Simulation summary

HSE06+D3 gives C6H18Si2S [C2/c] a calculated smallest direct gap of 6.001 eV.

SOGGA gives CuLa2P2O [C2/m] (-1.5% biaxial strain in (001), no Poisson relaxation) a density of states within about 0.4 eV of the Fermi level of 0.160 states/eV per atom.

r²SCAN gives ZrTaPd8 intermetallic [Cmmm] a density of states within about 0.2 eV of the Fermi level of 0.953 states/eV per atom.

MS-PBEl predicts that stannite-type SnZnAg2S4 (remark: doubtful: it includes the strain energy of another functional's geometry) has an energy of formation of -0.30 eV per atom.

PBEsol gives magnesium mercury sulfide (MgHg2S3) [Cc] (uniaxial strain ε = +1.2% along [010]) a volume of 24.5 Å³ per atom.

PBEsol+D3(BJ) predicts that ordered ZnS0.5Se0.5 [Pmn2_1] (remark: doubtful: it includes the strain energy of another functional's geometry) has an energy relative to the Pm order of -2.339 meV/atom.

r²SCAN+D3(BJ) gives Ag8CuSn3 intermetallic [P3m1] (1 GPa) a density of 9.527 g/cm³, a mean distance to the nearest neighbour of 2.833 Å, a shortest distance from Cu to its first shell of neighbours of 2.621 Å, a longest distance from Cu to its first shell of neighbours of 2.627 Å and a change in volume of -1.385 %.

r²SCAN+rVV10 predicts that C3H6N8O [P2_1/c] (2 GPa) has a volume of 8.5 Å³ per atom. Experimentally, C3H6N8O (P21/c) at ambient pressure has a volume of 9.62 Å³/atom (116 K, diffraction).

HSE06 gives CuAuK4AsP [Cm] (2 GPa) a calculated band gap of 1.72 eV.

r²SCAN gives quaternary Heusler GaCoFeMn [F-43m] (+0.75% (001) biaxial strain) a net moment of 1.72 μB per atom. Measurements on unstrained GaCoFeMn (F-43m) find a saturation moment per atom of 0.8025 μB (5 K, SQUID magnetometry).

optPBE-vdW gives Si5CSn4 [R3m] (remark: doubtful: it includes the strain energy of another functional's geometry) an energy of formation of 0.39 eV per atom.

MS2 gives lead iron tantalum oxide (Pb2FeTaO6) [P4/mmm] (remark: not the ground state; doubtful) a volume of 12.3 Å³ per atom.

r²SCAN predicts that ZnAg2SiSSe3 [Cc] has a hole mass (harmonic mean over directions) of 0.547 m_e and an energy relative to the Cm order with 67% unlike pairs of -7.933 meV/atom.

PET-OMAD-S (machine-learned potential) predicts that PbZn7Se7Te [P3m1] has a volume of 24.6 Å³ per atom.

EAM (force field) gives MoNi5 [P-62m] an elastic constant C44 of 36.05 GPa, a Poisson's ratio (Hill average) of 0.355, a longitudinal speed of sound in a polycrystal of 4.819 km/s, a transverse speed of sound in a polycrystal of 2.287 km/s and an elastic Debye temperature of 338.2 K.

AM05 predicts that AgCo4Ni3 intermetallic [P3m1] has a density of states within about 0.2 eV of the Fermi level of 1.071 states/eV per atom, a spin polarisation near the Fermi level of -67.39 % and a largest spin moment on one atom of 1.646 μB.

PBEsol+DMFT predicts that titanium cobalt nickel silicide (Ti2CoNiSi2) [R3m] (+2% (0001) biaxial strain) has a largest lasting moment of a d shell in the paramagnet of 0.106 μB, a largest instantaneous moment of a d shell of 1.621 μB and a mass enhancement of the quasiparticles of 1.136.

SevenNet-0 (machine-learned potential) gives barium lead tin oxide (BaPbSnO4) [Cmc2_1] an energy of formation of -1.85 eV per atom.

mBEEF predicts that MnGa2Al6 intermetallic [P-62m] has a volume of 15.4 Å³ per atom.

r²SCAN gives chalcopyrite AlAgS2 (strained +3% in shear between [110] and [001]) an energy relative to the unstrained cell of 1.451 meV/atom and a shear stress of 0.740 GPa.

PBEsol gives CuLa3SiS7 [P6_3] an energy of formation of -1.71 eV per atom.

PBEsol gives lead tin zinc selenide (Pb5SnZnSe7) [R3m] (uniaxial strain ε = +1% along [0001]) an energy relative to the unstrained cell of 0.365 meV/atom and a uniaxial stress, positive in tension of 0.450 GPa.

HSE06 predicts that Ba5Sn intermetallic [P4/mmm] (remark: doubtful: it includes the strain energy of another functional's geometry) has an energy of formation of -0.23 eV per atom.

r²SCAN gives SnCo6TeSe [I4mm] (ferromagnetic order) a density of states within about 0.4 eV of the Fermi level of 0.729 states/eV per atom, a spin polarisation near the Fermi level of -40.14 % and a largest spin moment on one atom of 1.840 μB.